Calculated properties

In experiments on ZrN (Fm-3m), the bulk modulus is 248 GPa. Calculations on zirconium nitride (P6$_{3}$/mmc, No. 194) with DFT-PBEsol yield a bulk modulus of 265 GPa.
Calculations on PdZn$_{5}$ (P$\bar{6}$2m, No. 189) with DFT-r2SCAN yield a bulk modulus of 118 GPa.
Experimentally, MgAl2O4 (Fd-3m) has a volume of 9.42 Å³/atom (diffraction). With DFT-r2SCAN, we obtain for magnesium aluminate (Imma, No. 74) a volume of 9.3 Å³ per atom.
With DFT-r2SCAN, we obtain for K$_{2}$Rh$_{2}$Zn$_{4}$As$_{5}$ (I4/mmm, No. 139) an energy of formation of -0.51 eV per atom.
With DFT-r2SCAN, we obtain for ScSbO$_{4}$ (I4$_{1}$md, No. 109) (temperature: 300) a lattice thermal conductivity in its best direction at 300 K by the Boltzmann equation in r2SCAN of 22.10 W/(m K), a mean lattice thermal conductivity with one isotope of each element at 300 K by the Boltzmann equation in r2SCAN of 19.72 W/(m K), a share of the heat-carrying phonons' scattering that is by four-phonon collisions at 300 K by the Boltzmann equation in r2SCAN of 2.9 %, a free path beyond which half of the heat is carried at 300 K by the Boltzmann equation in r2SCAN of 74.6 nm, a lattice thermal conductivity along a at 300 K by the Boltzmann equation in r2SCAN of 18.42 W/(m K) and a lattice thermal conductivity along b at 300 K by the Boltzmann equation in r2SCAN of 18.42 W/(m K).
Calculations on TaVW$_{5}$Re (R3m, No. 160) with DFT-r2SCAN yield a density of 17.78 g/cm³, an energy above competing phases of 42 meV/atom and a states at Fermi level of 0.32 per eV per atom.
With strained cells' stresses (r2SCAN+rVV10), we obtain for BaAu$_{2}$S$_{2}$ (I4$_{1}$/amd, No. 141) (temperature: 600, bands: hse06, carriers: holes, doping: 19) a longitudinal modulus, as AMSET was given it of 57 GPa.
Calculations on a (110)-oriented pyrite iron disulfide surface (Pa$\bar{3}$, No. 205) (NM calculation) with DFT-r2SCAN yield a surface energy of 1.62 J/m².
Calculations on Ca$_{4}$CoHf$_{5}$Ti$_{5}$TaO$_{28}$ (P1, No. 1) with r2SCAN+rVV10 yield a shear modulus of 101 GPa and a Young's modulus of 258 GPa.
Calculations on Ba$_{4}$SrFeTa$_{2}$O$_{12}$ (Cm, No. 8) with r2SCAN+U yield an energy of formation of -3.04 eV per atom.
Calculations on Sn5W2S13 (P312) with HSE06+D3 yield a calculated band gap of 0.41 eV.
With DFT-r2SCAN, we obtain for Cs$_{6}$K$_{4}$Pd$_{3}$Pt$_{2}$C$_{10}$ (C2/m, No. 12) a volume of 27.1 Å³ per atom.
Calculations on Ge$_{3}$O$_{3}$N$_{2}$ (Cmc2$_{1}$, No. 36) (temperature: 300, bands: hse06, carriers: electrons, doping: 19) with perturbation theory (r2SCAN) yield an electronic permittivity, as AMSET was given it of 3.5.
With r2SCAN+rVV10, we obtain for InGa$_{5}$S$_{8}$ (Cc, No. 9) a calculated least direct gap of 2.80 eV.
Calculations on Hf$_{3}$ZrO$_{8}$ (P$\bar{4}$2m, No. 111) with DFT-r2SCAN yield a shear modulus of 63 GPa and a Young's modulus of 170 GPa.
Calculations on Ti$_{2}$InC MAX phase with r2SCAN with the coupling to phonons yield a Sommerfeld coefficient γ in r2SCAN of 2.97 mJ/(mol K²).
Calculations on HfSn$_{2}$O$_{6}$ (Pnnm, No. 58) (temperature: 300, grain: 20) with Boltzmann equation in PET-MAD, on a structure that the potential relaxed and DFT didn't yield a mean lattice thermal conductivity in grains of 20 nm at 300 K by the Boltzmann equation in a learned potential of 7.66 W/(m K).
Calculations on the (010) surface of Cs2Co3CuAs4 (C222) with DFT-r2SCAN yield a surface energy of 0.33 J/m².
Calculations on Bi$_{8}$Se (P$\bar{3}$m1, No. 164) with r2SCAN+rVV10 yield a mean ε2 of the transitions between bands from 800 to 2500 nm of 46.5, a mean absorption of a small sphere in water from 700 to 1350 nm of 1.7 μm² per μm³ and a mean absorption of a small sphere in water from 400 to 700 nm of 5.6 μm² per μm³.
Calculations on NaAl$_{2}$TaN$_{4}$ (R$\bar{3}$m, No. 166) with DFT-r2SCAN yield a density of 5.71 g/cm³, an energy above competing phases of 124 meV/atom and a cohesive energy of 5.67 eV/atom.
With r2SCAN, from the optical spectrum, we obtain for Be12SiB6 (P1) a plasma energy of the free electrons of 5.17 eV.
With DFT-r2SCAN, we obtain for magnesium germanium nitride (P4$_{1}$2$_{1}$2, No. 92) a shear modulus of 76 GPa and a Young's modulus of 197 GPa.
Calculations on DyCoGa$_{5}$ (P4/mmm, No. 123) with DFT-r2SCAN yield a bulk modulus of 99 GPa.
With r2SCAN+rVV10, we obtain for Ti$_{2}$ZnO (P6$_{3}$/mmc, No. 194) a bulk modulus of 160 GPa.